r2SCAN+rVV10 with independent particles and HSE06's gap, where absorption reaches 1 per μm gives In2SiS3 in P-1, No. 2 (remark: by direct transitions alone, 0.30 eV above the indirect gap) a threshold energy hν for an absorption coefficient of 1 per micron of 2.10 eV.

HSE gives Ag3NbSbO2(PO4)3 in Cc, No. 9 a calculated min. direct gap of 2.80 eV and a calculated band gap in the presence of spin-orbit coupling of 2.74 eV.

GGA-PBEsol gives RbIn4P2 in I4/mmm a crystal density of 4.65 g/cm^3 and a total DOS at the Fermi energy of 0.38 per eV per atom.

r2SCAN+rVV10 gives MnZn2As2 in P-3m1, No. 164 an E_form of -0.2 eV/atom.

r²SCAN gives BaNb2WSe6 in P-6, No. 174 a crystal density of 6.34 g/cm^3 and a cohesive energy of 5.01 eV/atom.

r2SCAN+rVV10 predicts that ordered ZrNI0.5Cl0.5 in Pmmn, No. 59 has a crystal density of 4.72 g/cm^3, a ΔE vs. competing phases of 39 meV atom⁻¹ and a cohesive energy of 5.94 eV/atom.

r²SCAN gives Na2Zn2AsP in P4mm an E_form of -0.5 eV/atom.

HSE gives chernovite (YAsO4) a calculated min. direct gap of 6.19 eV, a crystal density of 4.82 g/cm^3 and a ΔE vs. competing phases of -177 meV atom⁻¹. In the lab, it shows a density of 4.866 g/cm³ (chernovite, single crystal, calculated from X-ray cell).

r2SCAN+rVV10 gives Mn2PbAs2 in P-3m1 an E_form of -0.3 eV/atom.

vdW-DF-cx gives AsSeBr in P21/m, No. 11 a crystal density of 4.97 g/cm^3 and a ΔE vs. competing phases of -25 meV atom⁻¹.

r²SCAN predicts that Cu2HgSiSe4 in I-42m, No. 121 has a crystal density of 6.19 g/cm^3, a ΔE vs. competing phases of -4 meV atom⁻¹ and a cohesive energy of 3.23 eV/atom. In experiments on Cu2HgSiSe4 (wurtz-stannite, Pmn21), the density is 6.248 g/cm³ (300 K, X-ray).

HSE predicts that MgZn5O6 in P31m has a calculated min. direct gap of 2.94 eV.

r²SCAN predicts that SrPd2Si2 in I4/mmm, No. 139 has a crystal density of 6.40 g/cm^3, a ΔE vs. competing phases of -12 meV atom⁻¹, a cohesive energy of 4.63 eV/atom and a total DOS at the Fermi energy of 0.54 per eV per atom.

r2SCAN+rVV10 predicts that NaBe2As2 in P-3m1 has a cell volume per atom of 17 Å³ per atom.

r²SCAN gives BaMgGa in P-62m, No. 189 a cell volume per atom of 30 Å³ per atom.

r2SCAN+rVV10 predicts that ZnCr2Se4 in Fd-3m, No. 227 has a net magnetization of 0.9 μ_B/atom. As measured, it has a saturation moment per atom of 0.8571 μB (spinel, 2 K, magnetisation).

r2SCAN+rVV10 gives AgInS2 in R-3m, No. 166 a crystal density of 6.07 g/cm^3, a ΔE vs. competing phases of 5 meV atom⁻¹ and a cohesive energy of 3.54 eV/atom. Measurements on AgInS2 (chalcopyrite, I-42d) find a density of 5 g/cm³ (low-temperature form).

r²SCAN gives Li2PdH4 in Cmce, No. 64 a crystal density of 3.20 g/cm^3, a ΔE vs. competing phases of 4 meV atom⁻¹ and a cohesive energy of 2.72 eV/atom.

rev-vdW-DF2 predicts that GaI3Cl6 in R-3, No. 148 has a net magnetization of 0.0 μ_B/atom.

r2SCAN+rVV10 predicts that RbAgBr2 in Cmcm, No. 63 has a net magnetization of 0.0 μ_B/atom.

r²SCAN predicts that SrHgIn in P63/mmc, No. 194 has a cell volume per atom of 29 Å³ per atom.

evGW0 from PBE gives ScOI in C2/m, No. 12 a minimum vertical QP gap in eigenvalue-only self-consistent GW with fixed W (evGW0) of 5.01 eV.

r2SCAN+rVV10 predicts that Rb2TeI2Cl4 in I4/mmm, No. 139 has an E_form of -1.3 eV/atom.

r²SCAN gives La2CuPaO6 in P63/mmc, No. 194 a calculated VBM–CBM gap of 2.5 eV.

r²SCAN predicts that Tl3MoO3F3 in R3, No. 146 has a cell volume per atom of 18 Å³ per atom.

PET-OMAD, anharmonic (SCPH), at 300 K (on a structure that the potential relaxed and DFT didn't) predicts that NaCd4P3 in R-3m, No. 166 (temperature: 300) has a mean atomic volume at room temperature by SCPH with a machine-learned force field (MLFF) of 22.59 Å³ per atom.

HSE gives PbBeGeO4 in I-4, No. 82 an E_form of -1.9 eV/atom.

GGA-PBEsol predicts that YPaIr2Ge4 in Immm, No. 71 (wavelength: 633, thickness: 10) has a smallest eigenvalue of the plasma frequency tensor of 1.80 eV, a R at 633 nm of 53 %, a localised surface plasmon Q factor (−ε1/ε2) for 633 nm light of 0.00, a CIE 1976 lightness (L*) of 76, an a* value of 1 and a b* component in CIE L*a*b* color space of 4.

r2SCAN+rVV10 gives HfAl7 in P4/mmm a crystal density of 4.66 g/cm^3, a ΔE vs. competing phases of 28 meV atom⁻¹, a cohesive energy of 4.30 eV/atom and a total DOS at the Fermi energy of 0.39 per eV per atom.

r²SCAN gives KNaSO4 in P3m1 an electronic contribution to the dielectric constant of 2.26, a wavenumber of the softest optical phonon of -110 cm⁻¹ and an ω_max(Γ) with LO–TO splitting of 1251 cm⁻¹.

r²SCAN predicts that LiRe2Rh3 in P-6m2 has a crystal density of 13.64 g/cm^3, a ΔE vs. competing phases of 92 meV atom⁻¹, a cohesive energy of 5.60 eV/atom and a total DOS at the Fermi energy of 0.99 per eV per atom.

r²SCAN predicts that BiInSe3 in R3m, No. 160 has a calculated VBM–CBM gap of 1.2 eV. In experiments on BiInSe3 (alloy, R-3m), the band gap is 0.85 eV (film, optical).